First-principles data

At the HSE06 level, Al4GaP4As in Cm shows a volume of 20.9 Å³ per atom.

At the r2SCAN level, NbTi in P4/nmm shows a volume of 17.6 Å³ per atom.

At the r2SCAN+rVV10+SOC level, Ti6Bi2N in P-3m1 shows a volume of 16.5 Å³ per atom.

According to r2SCAN, RbCaCl3 in I4/mcm has a volume of 30.2 Å³ per atom.

According to PET-OMAD-S (machine-learned potential), Au5Ag3Li3 in Cm has a volume of 15.9 Å³ per atom.

At the r2SCAN level, Ca4N2ClI in R-3m shows a volume of 20.8 Å³ per atom.

At the r2SCAN level, Bi4Li4SeS3 in Cm shows a volume of 25.5 Å³ per atom.

According to PBEsol, NaPrS2 in R-3m has a volume of 23.5 Å³ per atom.

At the EAM (force field) level, TiFe2Al5 in I4/mmm shows a volume of 15.8 Å³ per atom.

According to r2SCAN, Al3InAs2Sb2 in P3m1 has a volume of 27.4 Å³ per atom.

According to PBEsol, half-Heusler IrTiAs has a volume of 16.9 Å³ per atom.

At the LDA level, PNF2 in Cmc2_1 shows a volume of 12.7 Å³ per atom. In experiments on it, the volume is 14.20 Å³/atom (diffraction).